Simulation summary

HfTe2, sheet, two layers, turned 180°, Te over Hf by SCAN -> vacuum work function 4.85 eV
gallium(II) telluride (GaTe), two-dimensional crystal, 180°-twisted bilayer with Te in the hollow position by PBE+D3(BJ) -> IP 4.80 eV
yttrium niobate (YNbO4) in P2/c, monoclinic by DFT-PBEsol -> harmonic average of the effective mass of holes over crystal directions 1.732 m_e
HfTiGe2Si2 in P2, 2 + 2 superlattice by DFT-PBE -> average distance from Ti to its 10 nearest neighbors 2.772 Å, average distance from Hf to its 10 nearest neighbors 2.833 Å
HfGeSi4C6 in P3m1, trigonal, 1/1 SL by PET-OMat-S (machine-learned potential) -> compression modulus 180 GPa
In2SeS, two-dimensional crystal, untwisted bilayer, S facing a hollow of the other layer by PBE+D3(BJ) -> binding energy per unit area between the two layers 0.296 J m⁻²
FeCo2CSn in P4/mmm, tetragonal by DFT (r2SCAN) -> net magnetization 0.66 μ_B/atom
NbTaCN in Pmm2, orthorhombic, 1/1 SL by DFT-PBE (remark: doubtful: it includes the strain energy of another functional's geometry) -> formation energy from the elements -0.73 eV per atom
AlInN2 in P3m1, trigonal by DFT (LDA) -> atomic volume 12.6 Å^3/atom
scandium tantalate (ScTaO4) in Cmmm, orthorhombic by DFT (r2SCAN) -> harmonic average of the effective mass of holes over crystal directions 2.080 m_e
AlCuPtAg in P4/mmm, tetragonal, 1/1 SL by EAM (force field) -> atomic volume 14.8 Å^3/atom
MgCd3Se2S2 in P-42m, 2 + 2 superlattice by DFT-PBE -> mass density 4.469 g/cm³, avg. NN distance r_NN 2.558 Å, cell length a 6.011 Å, lattice parameter c 12.00 Å, average distance from S to its 4 nearest neighbors 2.558 Å, average distance from Se to its 4 nearest neighbors 2.648 Å
Nb2Y2N4SeS in P-6m2, hexagonal, 1/1 SL by PET-MAD-S 1.6 (machine-learned potential) -> formation energy from the elements -1.60 eV per atom
zinc-blende indium(III) antimonide by AM05 -> atomic volume 35.4 Å^3/atom; vs measured: volume 33.98 Å³/atom (diffraction)
lead dibromide (PbBr2), two-dimensional crystal, untwisted bilayer, Br over a subsurface Br site of the other layer by DFT (r2SCAN) -> IP 7.21 eV
FeNiB2 in P21/m, 2 + 2 superlattice by DFT-PBEsol -> atomic volume 7.7 Å^3/atom
GaAlLa2O6 in P4/mmm, tetragonal, 2/2 SL by PBEsol+D3 -> electron effective mass 0.54 m_e
Nb2Ta2TiHfC6 in P3m1, trigonal, 1/1 SL by DFT-PBEsol -> atomic volume 11.0 Å^3/atom
AlGaN2 in I-42d, tetragonal by GW (G0W0 from PBE) -> computed VBM–CBM gap 4.07 eV
LaTeF in P63mc by rSCAN (remark: doubtful) -> electron effective mass 1.44 m_e
cubic strontium zirconium oxide by PBEsol+U (remark: doubtful) -> harmonic average of the effective mass of holes over crystal directions 1.219 m_e
tungsten disulphide (WS2), two-dimensional crystal by r2SCAN+rVV10 -> electron affinity 3.83 eV
diamond-cubic germanium by DFT (r2SCAN) -> cell length a 5.675 Å, mass density 5.280 g/cm³, avg. NN distance r_NN 2.457 Å, average distance from Ge to its 4 nearest neighbors 2.457 Å; vs measured: a = 5.658 Å (diamond, table headed low temperature), density 5.32 g/cm³ (α)
SnPdCuAg in Pm, monoclinic by DFT-PBEsol -> density of states within about 0.4 eV of the Fermi energy 0.338 states/eV per atom
Ga2Al2SbAs3 in P3m1, trigonal, 2/2 SL by DFT (r2SCAN) (remark: doubtful: the gap is so narrow that the bands may be inverted) -> harmonic average of the effective mass of holes over crystal directions 0.169 m_e
FeRuNbSc in P4mm, tetragonal by DFT (r2SCAN) -> density of states within about 0.4 eV of the Fermi energy 0.444 states/eV per atom, spin polarization near E_F 23.43 %
CdZnTeSe in R3m by DFT-PBEsol -> formation energy from the elements -0.49 eV per atom
GdGeSn in I-4m2, tetragonal by DFT-PBE -> net magnetization 2.34 μ_B/atom
Al2YLaO6 in R32, rhombohedral, 1/1 SL by BLYP (remark: doubtful) -> harmonic average of the effective mass of holes over crystal directions 1.032 m_e
PdPtTe2Se2 in P3m1, 2 + 2 superlattice by DFT-PBEsol -> formation energy from the elements -0.38 eV per atom
Bi2SeTe2, two-dimensional crystal by hybrid DFT (HSE06) -> computed VBM–CBM gap 1.39 eV
LiRbSe in P4/nmm, tetragonal by DFT (r2SCAN) -> cell length a 4.602 Å, lattice parameter c 7.521 Å, mass density 3.574 g/cm³, avg. NN distance r_NN 2.926 Å, average distance from Se to its 4 nearest neighbors 2.669 Å